First-principles data

| crystal | space group | system | theory | remark | result | experimental value |
|---|---|---|---|---|---|---|
| Al3B3N3SbP2 | P-62m | - | PBE+D3(BJ) | doubtful: the cell and its end members may not have kept one structure | mixing enthalpy with respect to P-6m2 AlBNP and P-6m2 AlBNSb -51.69 meV atom⁻¹ | - |
| ordered Hf0.5Zr0.5N | P4/mmm | - | r2SCAN | - | density of states within about 0.4 eV of the Fermi energy 0.313 states/eV per atom; isotropic shear modulus μ (Hill approximation) 162.9 GPa; E_VRH 408.6 GPa; mixing enthalpy with respect to Fm-3m ZrN and Fm-3m HfN 4.491 meV atom⁻¹; isotropic Poisson ratio (VRH) 0.254; polycrystalline longitudinal elastic wave velocity v_l 6.860 km s⁻¹ | - |
| ordered In0.75Ga0.25Se | P3m1 | neutral vacancy on the Se sublattice (V_Se) (site 1 of 4), 32-atom supercell | HSE06@PBE | - | calculated max. energy gap near E_F 0.815 eV; calculated HOMO-LUMO gap 0.815 eV | - |
| Sb3GaSe4Te2 | Cm | 2D slab, layer number N = 1 | LDA | - | calculated energy gap 0.25 eV | - |
| YCo3B2 | P6/mmm | - | AM05 | - | density of states within about 0.4 eV of the Fermi energy 0.594 states/eV per atom | - |
| BN | P-6m2 | 2D slab, layer number N = 1 | LDA | - | directionally averaged hole effective mass (harmonic mean) 0.617 m0 | - |
| SnSiGe4C6 | Cm | - | PET-OMAD-S (machine-learned potential) | - | isotropic shear modulus μ (Hill approximation) 128.6 GPa; E_VRH 309.0 GPa; maximum zone-centre vibrational frequency of the computational cell 778.8 cm-1; mixing enthalpy with respect to Cm SnSi5C6 and Cm SnGe5C6 12.48 meV atom⁻¹; isotropic Poisson ratio (VRH) 0.201; empirical Vickers hardness estimate 19.42 GPa | - |
| ThTe2I2 | C2/m | neutral vacancy on the Th sublattice (V_Th), 30-atom supercell, referenced to the pure elements | LDA | doubtful: it includes the strain energy of another functional's geometry | formation energy E_f 6.09 eV | - |
| D022 VNi3(100) | I4/mmm | 7.0 Å thick film | PBEsol | - | surface energy σ 3.01 J/m2 | - |
| LiCl | P63mc | (10-10) surface, 13.6 Å film | PBE | - | surface energy σ 0.20 J/m2 | - |
| CuPt-ordered In0.5Ga0.5Sb | R3m | substitutional Pb impurity at the In site (Pb_In), site fraction 1/7 | PBEsol | doubtful | substitutional energy 0.70 eV | - |
| InGa2PSb2 | P3m1 | substitutional Te impurity at the Sb site (Te_Sb) (next to 3 Ga and 1 In), site fraction 1/8 | PBE | - | lattice constant a 4.376 Å; c 10.64 Å; avg. dopant–NN distance (4 neighbors) 2.842 Å; ΔV/V (per-atom volumes) 1.604 % | - |
| GdYGe2 | Amm2 | - | PBEsol | - | E_form -0.95 eV per atom | - |
| Hf2ZrSe6 | C2/m | 2D slab, layer number N = 1 | rev-vdW-DF2 | - | calculated energy gap 0.51 eV | - |
| ordered Hf0.5Zr0.5O2(001) | P2_1/c | 8.1 Å thick film | HSE06@PBE | - | calculated energy gap 5.06 eV | - |
| WSSe | Cm | neutral S-on-Se antisite (site 1 of 4), 24-atom cell | PBE+D3(BJ) | - | calculated max. energy gap near E_F 0.852 eV; calculated HOMO-LUMO gap 0.852 eV | WSSe (P3m1): optical gap = 1.84 eV (film, 1 layer, photoluminescence band centre) |
| HfZr2N3 | Immm | - | PBEsol | - | density of states within about 0.4 eV of the Fermi energy 0.313 states/eV per atom | - |
| bronze-phase TiO2(100) | - | 17.5 Å thick film | PBEsol | - | ionization potential 7.51 eV | TiO2 (phase not stated): ionisation energy = 7.3 eV |
| FePd(11-20) | R-3m | 8.0 Å thick film | LDA | - | density of states within about 0.2 eV of the Fermi energy 0.847 states/eV per atom; spin polarization ratio near the Fermi energy -69.89 %; highest spin magnetic moment among all atomic sites 3.055 μB | - |
| rocksalt ZnO(001) | Fm-3m | 13.0 Å thick film | HSE06@PBE | - | calculated lowest direct band-gap energy E_dir 3.402 eV | bulk ZnO (P63mc): band gap = 3.4 eV |
| AgReO4 | I41/a | (001) surface, 8.7 Å film | r2SCAN | - | surface energy σ 0.28 J/m2 | - |
| Sc2VN3(10-10) | P-3m1 | 10.7 Å thick film | PET-MAD-S 1.6 (machine-learned potential) | - | surface energy σ 2.67 J/m2 | - |
| Bi2Sb4Se2Te7 | Cm | - | SevenNet-0+D3(BJ) (machine-learned potential) | - | mean atomic volume 30.9 Å3/atom | - |
| TiIrO4 | Cmmm | neutral Ir vacancy, 24-atom cell | BLYP | - | density of states within about 0.4 eV of the Fermi energy 0.532 states/eV per atom | - |